{"compound": "rhombohedral Ag₂CdI₄", "space_group": "R3m, rhombohedral", "system": "no spin", "method": "r2SCAN+rVV10", "volume [Å³/atom]": 35.0}
{"compound": "Er(OH)2Cl", "space_group": "P21/m", "measured": "volume 11.92 Å³/atom (140 K, diffraction)", "method": "GGA-PBE", "volume [Å³/atom]": 12.1}
{"compound": "tetragonal LiCu₅Si₂", "space_group": "P4/mmm, tetragonal", "method": "GGA-PBEsol", "volume [Å³/atom]": 11.5}
{"compound": "tetragonal KNa₄", "space_group": "I4/mmm, tetragonal", "method": "GGA-PBE", "volume [Å³/atom]": 46.1}
{"compound": "tetragonal CsTlF₄", "space_group": "I4/mcm, tetragonal", "method": "r²SCAN", "volume [Å³/atom]": 19.9}
{"compound": "orthorhombic VNi₂B₄", "space_group": "Immm, orthorhombic", "method": "r²SCAN", "volume [Å³/atom]": 7.9}
{"compound": "LiV2H6", "space_group": "I4/mmm", "method": "r²SCAN", "volume [Å³/atom]": 6.8}
{"compound": "orthorhombic NaSr₂YSe₄", "space_group": "Cmmm, orthorhombic", "method": "r²SCAN", "volume [Å³/atom]": 28.7}
{"compound": "hexagonal ZrOsB", "space_group": "P6̄2m, hexagonal", "method": "r²SCAN", "volume [Å³/atom]": 13.4}
{"compound": "monoclinic Ag₂HgS₂", "space_group": "C2/m, monoclinic", "measured": "Ag2HgS2 (P21/c): volume 20.34 Å³/atom (diffraction)", "method": "r2SCAN+D4", "volume [Å³/atom]": 23.1}
{"compound": "Ge2O3", "space_group": "R-3c", "method": "r²SCAN", "volume [Å³/atom]": 16.9}
{"compound": "tetragonal PbSO₄", "space_group": "I4̄2m, tetragonal", "method": "r2SCANh", "volume [Å³/atom]": 14.7}
{"compound": "orthorhombic Ni₂Rh", "space_group": "Immm, orthorhombic", "method": "GGA-PBE", "volume [Å³/atom]": 12.2}
{"compound": "tetragonal K₃MnO₄", "space_group": "I4̄2m, tetragonal", "method": "r2SCAN+U", "volume [Å³/atom]": 18.3}
{"compound": "Ni3Zn2Al", "space_group": "P4/mmm", "method": "GGA-PBE", "volume [Å³/atom]": 12.1}
{"compound": "monoclinic NiCo₃ScO₈", "space_group": "C2/m, monoclinic", "method": "r2SCAN+U", "volume [Å³/atom]": 10.8}
{"compound": "rhombohedral Cs₆SbAs", "space_group": "R3̄m, rhombohedral", "method": "r2SCAN+rVV10", "volume [Å³/atom]": 44.2}
{"compound": "hexagonal Ca₂CuZn₂P₃", "space_group": "P6₃/mmc, hexagonal", "measured": "volume 19.04 Å³/atom (diffraction)", "method": "HSEsol", "volume [Å³/atom]": 18.4}
{"compound": "orthorhombic TiV₂Co₃B₃", "space_group": "Amm2, orthorhombic", "method": "r²SCAN", "volume [Å³/atom]": 9.7}
{"compound": "triclinic Li₂Ti₃O₆", "space_group": "P1̄, triclinic", "method": "r²SCAN", "volume [Å³/atom]": 9.7}
{"compound": "hexagonal ScFeGe", "space_group": "P6̄2m, hexagonal", "method": "r²SCAN", "volume [Å³/atom]": 16.4}
{"compound": "orthorhombic SrCdSiS₄", "space_group": "Ama2, orthorhombic", "method": "GGA-PBE", "volume [Å³/atom]": 24.7}
{"compound": "orthorhombic CsCu₂Cl₃", "space_group": "Cmcm, orthorhombic", "measured": "volume 26.35 Å³/atom (diffraction)", "method": "r2SCAN+rVV10", "volume [Å³/atom]": 24.5}
{"compound": "monoclinic KTlMnCl₆", "space_group": "Pc, monoclinic", "method": "r2SCAN+rVV10", "volume [Å³/atom]": 26.2}